| formula | symmetry | case | method | remark | result | expt. |
|---|---|---|---|---|---|---|
| AgCu2Ga2 | P4/mbm | Zn substituting for Cu, 1 in 12 | DFT-r2SCAN | - | a 7.293 Å; lattice constant c 2.740 Å; average distance from the impurity site to the 12 nearest atoms 2.768 Å; relative change in mean atomic volume 1.174 % | - |
| MoNi$_2$Si$_2$ | No. 127 | antimony at the silicon position (Sb$_{\mathrm{Si}}$), 1 in 12 | DFT-r2SCAN | - | a 6.786 Å; lattice constant c 2.646 Å; average distance from the impurity site to the 11 nearest atoms 2.604 Å; relative change in mean atomic volume 2.976 % | - |
| Ru$_2$Rh | No. 164 | - | DFT-r2SCAN | - | a 2.702 Å; lattice constant c 12.88 Å; density 12.44 g/cc; mean nearest-neighbour (NN) spacing 2.633 Å; min. internuclear distance 2.625 Å | - |
| Zr$_6$RuTe$_2$ | No. 157 | - | DFT-r2SCAN | - | a 7.876 Å; lattice constant c 3.632 Å | - |
| Pt$_4$Cu | No. 12 | iron at the copper position (Fe$_{\mathrm{Cu}}$), 1 in 6 | DFT-r2SCAN | - | a 8.671 Å; lattice parameter b 3.901 Å; lattice constant c 6.133 Å; average distance from the impurity site to the 12 nearest atoms 2.736 Å; relative change in mean atomic volume 0.333 % | - |
| Rh$_3$S$_8$ | No. 148 | - | DFT-r2SCAN | - | a 8.082 Å; lattice constant c 9.757 Å | - |
| RbCuO$_2$ | No. 15 | - | DFT-r2SCAN | - | a 4.841 Å; lattice parameter b 11.88 Å; lattice constant c 5.407 Å | - |
| Pd5Au | P4/mmm | - | DFT-r2SCAN | - | a 2.787 Å; lattice constant c 11.85 Å; density 13.15 g/cc; mean nearest-neighbour (NN) spacing 2.764 Å; average distance between Au and its 12 nearest neighbours 2.831 Å | - |
| GaAl$_5$P$_6$ | No. 157 | oxygen at the phosphorus position (O$_{\mathrm{P}}$) (site 2 of 3), 1 in 18 | DFT-r2SCAN | - | a 6.625 Å; lattice constant c 6.282 Å; average distance from the impurity site to the 4 nearest atoms 2.079 Å; relative change in mean atomic volume -3.017 % | - |
| CsCaP | No. 129 | scandium at the calcium position (Sc$_{\mathrm{Ca}}$), 1 in 8 | DFT-r2SCAN | - | a 5.070 Å; lattice constant c 8.008 Å; average distance from the impurity site to the 4 nearest atoms 2.667 Å; relative change in mean atomic volume -1.667 % | - |
| Pd$_5$CuSn$_2$ | No. 55 | - | DFT-r2SCAN | - | a 5.603 Å; lattice parameter b 11.14 Å; lattice constant c 4.025 Å | - |
| Ba2PdCu3Sb4 | C222 | Sn substituting for Sb (site 2 of 3), 1 in 12 | DFT-r2SCAN | - | a 6.663 Å; lattice parameter b 6.688 Å; lattice constant c 10.70 Å; average distance from the impurity site to the 4 nearest atoms 2.724 Å; relative change in mean atomic volume -0.076 % | - |
| BaMgF4 | Cmc21 | - | DFT-HSE06 | - | a 4.113 Å; lattice parameter b 14.72 Å; lattice constant c 5.860 Å; density 4.449 g/cc; mean nearest-neighbour (NN) spacing 2.085 Å; min. internuclear distance 1.947 Å | a = 4.119, b = 14.476, c = 5.813 Å (100 K, diffraction, on the paper's own axes), density 4.539 g/cm³ (orthorhombic, 293 K, X-ray density) |
| Mg2TeO5 | C2/c | Zn substituting for Mg, 1 in 12 | DFT-HSE06 | - | a 10.37 Å; lattice parameter b 5.156 Å; lattice constant c 7.161 Å; average distance from the impurity site to the 6 nearest atoms 2.157 Å; relative change in mean atomic volume 0.127 % | - |
| L12 FePt$_3$ | No. 221 | lead at the platinum position (Pb$_{\mathrm{Pt}}$), 1 in 24 | DFT-r2SCAN | not the ground state | a 3.913 Å; average distance from the impurity site to the 12 nearest atoms 2.836 Å; relative change in mean atomic volume 1.811 % | - |
| Mg$_4$Pt$_5$Al | No. 123 | zinc at the aluminum position (Zn$_{\mathrm{Al}}$), 1 in 4 | DFT-r2SCAN | - | a 2.940 Å; lattice constant c 17.61 Å; average distance from the impurity site to the 12 nearest atoms 2.731 Å; relative change in mean atomic volume -0.256 % | - |
| hexagonal La$_2$O$_3$ | No. 164 | - | DFT-HSE06 | - | a 3.916 Å; lattice constant c 6.135 Å; density 6.639 g/cc; mean nearest-neighbour (NN) spacing 2.429 Å; min. internuclear distance 2.355 Å | a = 3.938, c = 6.142 Å (hexagonal), density 6.51 g/cm³ (theoretical full density) |
| Cd$_2$GeAs$_4$ | No. 62 | vanadium at the cadmium position, 1 in 8 | DFT-r2SCAN | - | a 7.118 Å; lattice parameter b 7.474 Å; lattice constant c 12.72 Å; average distance from the impurity site to the 4 nearest atoms 2.615 Å; relative change in mean atomic volume -2.592 % | - |
| La$_2$NiSn$_4$ | No. 38 | - | DFT-r2SCAN | - | a 4.519 Å; lattice parameter b 4.548 Å; lattice constant c 17.97 Å; density 7.294 g/cc; mean nearest-neighbour (NN) spacing 2.826 Å; min. internuclear distance 2.513 Å | - |
| RhNiCu$_4$ | No. 123 | - | DFT-PBEsol | - | a 2.566 Å; lattice constant c 10.58 Å; density 9.912 g/cc; mean nearest-neighbour (NN) spacing 2.496 Å; min. internuclear distance 2.462 Å | - |
| Ca$_2$Cu$_3$InGa$_4$ | No. 115 | - | DFT-r2SCAN | - | a 4.181 Å; lattice constant c 10.66 Å | - |
| ordered Cd$_{0.8}$Zn$_{0.2}$Te | No. 82 | chlorine at the tellurium position (Cl$_{\mathrm{Te}}$) (next to 3 Cd and 1 Zn), 1 in 15 | DFT-r2SCAN | - | a 10.22 Å; lattice constant c 6.481 Å; average distance from the impurity site to the 4 nearest atoms 2.790 Å; relative change in mean atomic volume 0.188 % | - |
| Y4PtGa12 | Im-3m | Si substituting for Ga (12-fold site), 1 in 24 | DFT-r2SCAN | - | a 8.565 Å; average distance from the impurity site to the 12 nearest atoms 2.928 Å; relative change in mean atomic volume -0.246 % | - |
| Au$_3$In$_5$Sn | No. 156 | - | DFT-r2SCAN | - | a 4.699 Å; lattice constant c 11.27 Å | - |